compound  symmetry  system  theory  remark  result  expt.
CoCu2Al  P3m1  pressurized to 10 GPa  PBEsol  -  unit-cell edge length a 2.564 Å; lattice constant c 7.864 Å; density ρ 7.898 g/cm^3; mean NN distance 2.430 Å; avg. NN distance at the Cu site (12 neighbors) 2.526 Å  -
K4HgCS  R3m  (0001) in-plane biaxial strain of +1%  PBEsol  -  E(ε) − E(0) 0.164 meV/atom; half-trace of the in-plane stress tensor (compression negative) 0.414 GPa  -
SiGe  Pm  +1.6% uniaxial strain along [010], other dimensions held  PBE  -  E(ε) − E(0) 2.531 meV/atom; tension-positive uniaxial stress 2.345 GPa  -
Nb2WVO8  C2/m  +1.6% biaxial strain in the (100) plane  HSE06  not the ground state  calculated band-gap energy 0.00 eV  -
Au2Al2Se3Te  C2  -  BLYP+U  -  m_e* 0.11 m0  -
Gd2PtIn8  P4/mmm  -  PBE+U  -  maximum spin magnetic moment on a single atom 6.940 Bohr magnetons  -
Ti7NiSi8  Cm  -  PBE  doubtful: it includes the strain energy of another functional's geometry  enthalpy of formation -0.63 eV per atom  -
Ga2PAs  P3m1  (0001) in-plane biaxial strain of +3%  PET-MAD-S 1.6 (machine-learned potential)  -  E(ε) − E(0) 18.62 meV/atom; half-trace of the in-plane stress tensor (compression negative) 4.426 GPa  -
Ta2HfNbCo6Ga2  P3m1  -  PBEsol  -  near-Fermi-level density of states (DOS, window half-width ≈ 0.4 eV) 1.245 states/eV per atom  -
Pb2HfTiO6  Pmm2  -  PBEsol  -  density ρ 9.189 g/cm^3; mean NN distance 2.041 Å; unit-cell edge length a 4.015 Å; lattice parameter b 7.935 Å; lattice constant c 4.179 Å  -
WMoN2  P6_3/mmc  +1.6% equibiaxial strain in (0001), other strain components zero  rSCAN  -  near-Fermi-level density of states (DOS, window half-width ≈ 0.2 eV) 0.355 states/eV per atom  -
Sr3ZrHf2O9  P4/mmm  (001) in-plane biaxial strain of -1.5%  PBEsol  -  E(ε) − E(0) 8.312 meV/atom; half-trace of the in-plane stress tensor (compression negative) -6.545 GPa  -
zinc-blende GaBi  F-43m  -0.8% uniaxial strain along [001]  MS2  -  calculated band-gap energy 0.00 eV  -
BeCdSi2P4  I-4  -  PBE  -  unit-cell edge length a 5.396 Å; lattice constant c 10.53 Å; density ρ 3.267 g/cm^3; mean NN distance 2.275 Å; shortest bond length from P to its first coordination sphere 2.227 Å; distance from phosphorus to the furthest atom in its first coordination sphere 2.514 Å  -
lanthanum aluminum germanide  I4_1md  -  LDA  -  density ρ 5.919 g/cm^3; mean NN distance 2.705 Å; unit-cell edge length a 4.278 Å; lattice constant c 14.62 Å; avg. NN distance at the La site (12 neighbors) 3.255 Å  a = 4.334, c = 14.81 Å (LaPtSi-type tetragonal, single crystal, 250 K, single-crystal x-ray diffraction)
ZrN  P63/mmc  -0.5% biaxial strain in the (11-20) plane  SCAN  doubtful  Fermi-surface average of v_F 4.729 10⁵ m/s  -
ScAl2InO6  R3  -  r²SCAN  doubtful  reciprocal of the direction-averaged inverse hole effective mass 4.091 m0  -
TiSSe  P3m1  -  r2SCAN+rVV10  -  near-Fermi-level density of states (DOS, window half-width ≈ 0.2 eV) 0.185 states/eV per atom; Fermi-surface average of v_F 3.576 10⁵ m/s  -
Ti3Co3GeSi2  P-6  -  LDA  -  enthalpy of formation -0.83 eV per atom  -
Sr2ZrTiO6  I4/m  -  vdW-DF  -  cell volume per atom 13.6 Å^3/atom  -
2H-tungsten diselenide  -  (0001) in-plane biaxial strain of +1.2%  r2SCAN+rVV10  -  cell volume per atom 21.2 Å^3/atom  unstrained WSe2 (P63/mmc): volume = 20.26 Å³/atom (diffraction)
La2Y2Sc2O9  P3m1  -  PBE  -  enthalpy of formation -3.35 eV per atom  -
rocksalt scandium monosulfide  Fm-3m  -  MACE-MPA-0 (machine-learned potential)  without LO-TO splitting  highest phonon wavenumber at q = 0 (without LO–TO splitting) 283 1/cm  -
IGZO  R3m  (0001) in-plane biaxial strain of +2.4%  PBE  -  calculated direct gap E_g,dir 1.088 eV  unstrained InGaZnO4 (R-3m): band gap = 3.5 eV (single crystal)
In4SeS3  P1  -  HSE06@PBE  -  calculated direct gap E_g,dir 2.205 eV  -
Pb2SrIrO6  Fm-3m  -  SevenNet-l3i5 (machine-learned potential)  -  cell volume per atom 15.5 Å^3/atom  -
Si2GeSn  P3m1  -  rSCAN  -  calculated band-gap energy 0.00 eV  -
natrite (sodium carbonate)  -  (100) in-plane biaxial strain of +1.2%  r²SCAN  doubtful  reciprocal of the direction-averaged inverse hole effective mass 3.091 m0  -
LiCaN  Pnma  +2% biaxial strain in the (001) plane, other dimensions held  PET-OMat-S (machine-learned potential)  -  E(ε) − E(0) 5.713 meV/atom; half-trace of the in-plane stress tensor (compression negative) 3.075 GPa  -
BaSrZr2O6  Cmcm  -  HSE06@PBE  -  calculated direct gap E_g,dir 5.277 eV  -
Ba2SbTaS6  R-3  -  HSE06@PBE  -  calculated band-gap energy 1.25 eV  -
tantalum  Im-3m  pressurized to 20 GPa  r2SCAN+rVV10  -  calculated band-gap energy 0.00 eV  Ta (Im-3m) at ambient pressure: band gap = 0 eV (a metal, no gap)